Computed values

[r²SCAN+rVV10] monoclinic MnFe2Te3 (P21/m): largest spin moment within a sphere = 3.95 μB
[r2SCAN] monoclinic Na3CeZr2S6 (C2/m): largest spin moment within a sphere = 1.02 μB
[r2SCAN] orthorhombic TiNbZn (Fmm2): largest spin moment within a sphere = 0.61 μB
[r²SCAN+U] orthorhombic Mn2AlO4 (Pnma): largest spin moment within a sphere = 4.19 μB, mean spin splitting in the top 1 eV of filled states = 0.018 eV, mean spin splitting in the bottom 1 eV of empty states = 0.004 eV, best other order less best altermagnet = 2.1 meV per magnetic atom
[r²SCAN+rVV10] rhombohedral Li8NpTe6 (R-3): largest spin moment within a sphere = 3.27 μB
[r²SCAN+U] CuMg(SeO3)2 (C2/m): largest spin moment within a sphere = 0.68 μB
[r2SCAN] Cs2AuF6 (C2/m): largest spin moment within a sphere = 0.39 μB
[r²SCAN+U] orthorhombic Sr2BiFeO5 (Cmc21): largest spin moment within a sphere = 3.67 μB, best other order less best altermagnet = -97 meV per magnetic atom
[r2SCAN] MoMn4Ga (F-43m): largest spin moment within a sphere = 2.25 μB, best other order less best altermagnet = -47 meV per magnetic atom
[r2SCAN] α-plutonium disilicide: largest spin moment within a sphere = 4.99 μB
[r²SCAN+U] orthorhombic Mn2O3Br (Pnma): largest spin moment within a sphere = 3.39 μB, mean spin splitting in the top 1 eV of filled states = 0.019 eV, mean spin splitting in the bottom 1 eV of empty states = 0.024 eV, best other order less best altermagnet = 6.6 meV per magnetic atom
[r²SCAN+rVV10] monoclinic PbTcI6 (C2/m): largest spin moment within a sphere = 2.27 μB
[r²SCAN+U] rhombohedral BaCo3(CO3)4 (R3): largest spin moment within a sphere = 2.63 μB
[r²SCAN+U] weberite-type Ag2NiGaF7: largest spin moment within a sphere = 1.75 μB, mean spin splitting in the top 1 eV of filled states = 0.004 eV, mean spin splitting in the bottom 1 eV of empty states = 0.005 eV, best other order less best altermagnet = 0.5 meV per magnetic atom
[r²SCAN+U] monoclinic Mn3Ti5O16 (Cm): largest spin moment within a sphere = 2.63 μB
[r2SCAN] Ag2PdGaF6 (P-1): largest spin moment within a sphere = 0.80 μB
[r²SCAN+U] Ce2InBr8 (C2/m): largest spin moment within a sphere = 1.03 μB
[r2SCAN] orthorhombic PdSbO4 (Pnc2): largest spin moment within a sphere = 0.57 μB, best other order less best altermagnet = -61 meV per magnetic atom
[r²SCAN+U] orthorhombic Sr4Fe4O11 (Pnnm): largest spin moment within a sphere = 3.64 μB, mean spin splitting in the top 1 eV of filled states = 0.022 eV, mean spin splitting in the bottom 1 eV of empty states = 0.027 eV, best other order less best altermagnet = 3.0 meV per magnetic atom; vs measured: Sr4Fe4O11 (orthorhombic oxygen-vacancy-ordered perovskite, Cmmm): ordered moment 3.55 μB (powder, for Fe, neutron diffraction)
[r²SCAN+U] MnSe2O5 (C2/c): largest spin moment within a sphere = 4.26 μB
[r2SCAN] YFeIn (C2/m): largest spin moment within a sphere = 2.43 μB
[r²SCAN+U+rVV10] monoclinic MgVBr4 (P2/m): largest spin moment within a sphere = 2.58 μB
[r2SCAN] tetragonal Ba3CoN2F (P4/mmm): largest spin moment within a sphere = 1.72 μB
[r2SCAN] tetragonal La2Mn3CuGe4 (P-4m2): largest spin moment within a sphere = 3.74 μB